First-principles data

r²SCAN predicts that CaPtF6 in R-3 has a computed smallest direct band-gap energy Eg,dir of 3.25 eV. PET-MAD gives ZnAl(102) in P4/nmm a ΔE_ads of undissociated H2O (relaxed and computed with an ML potential) of -0.36 eV. r2SCAN+rVV10 predicts that LaH3 in Fm-3m has a volume of 10.7 Å3/atom. r2SCAN+rVV10 gives WS3 in P21/m a volume of 19.7 Å3/atom. In the lab, NiAs2 (Pa-3) shows a volume of 16.01 Å³/atom (diffraction). r²SCAN predicts that pyrite-type NiAs2 in Pa-3 has a volume of 15.8 Å3/atom. RPBE predicts that the (001) surface of MgCo2P2 in I4/mmm has a carbon adsorption energy calculated with the RPBE functional of 3.10 eV, a RPBE-calculated adsorption energy E_ads for CH3 of 0.38 eV and a ΔE(*C) − ΔE(*CH3) (GGA-RPBE) of 2.73 eV. optB88-vdW gives ZrSiTe in P4/nmm a formation enthalpy of -0.80 eV/atom. In experiments on GdPt (Pnma), the volume is 22.25 Å³/atom (diffraction). r²SCAN gives GdPt in Pnma a volume of 22.6 Å3/atom. r2SCAN+rVV10 predicts that AgScSe2 in R-3m has a computed Eg of 1.25 eV. PBEsol rigid separation gives the HfN-gated HfO2/SiO2 bilayer (1.8 nm/0.7 nm) containing 2 cap-plane Al along with 3 O-plane and 4 contact-plane vacancies an ideal work of separation of 7.14 J m-2. r2SCAN+rVV10 gives Li3AlTe3 in P1 a formation enthalpy of -0.94 eV/atom. r²SCAN predicts that Sr2CaTeO6 in R-3 has a ρ of 5.22 g/cc, an energy above the convex hull of competing phases of 7 meV atom⁻¹ and an atomisation energy per atom of 5.11 eV/atom.